Calculated properties

crystal	symmetry	case	functional	remark	result	measured
InGaS₃	Cmc2₁	+1.5% biaxial strain parallel to (010), zero out-of-plane strain	rVV10	-	theoretical electronic band gap 1.10 eV	unstrained InGaS3 (P61): band gap = 2.73 eV (imaging spectroscopic ellipsometry)
zinc silicon nitride	R3m	ε_biax = -1.5% in the (10-10) plane	BLYP+D3(BJ)	-	volume per atom 10.4 Å3/atom	-
NbMoSeTe₃	P3m1	ε_biax = -3% in the (0001) plane	r2SCAN+rVV10	-	volume per atom 24.2 Å3/atom	-
Sn₃TiS₇Te	P3m1	-	rVV10	-	ρ_calc 4.399 g/cm³; average nearest-neighbor distance 2.607 angstrom; lattice parameter a 3.717 angstrom; c-axis length 23.86 angstrom; mean bond length between the Ti site and its 3 nearest neighbours 2.437 angstrom	-
RbNaIn₂Si₂	P4mm	-	HSE06	-	theoretical electronic band gap 0.00 eV	-
FrRbK₂OBr₂	I4mm	-	PBEsol	-	conduction-band effective mass 0.33 mₑ	-
CdHgSeTe	Pm	+1.6% [001] uniaxial strain, lateral dimensions fixed	r2SCAN	-	average nearest-neighbor distance 2.733 angstrom; shortest Se–X distance (X in the first shell) 2.688 angstrom; maximum distance from Se to its first-shell neighbors 2.753 angstrom	-
RuZn₂Ge	P6₃/mmc	-	SevenNet-l3i5 (machine-learned potential)	doubtful: it relaxed to a cell whose proportions differ from the given one's by over 8%	G_VRH 34.78 GPa; modulus of elasticity (Hill average) 96.16 GPa; C11 193.2 GPa; C12 133.3 GPa; C13 95.14 GPa; C33 197.9 GPa	-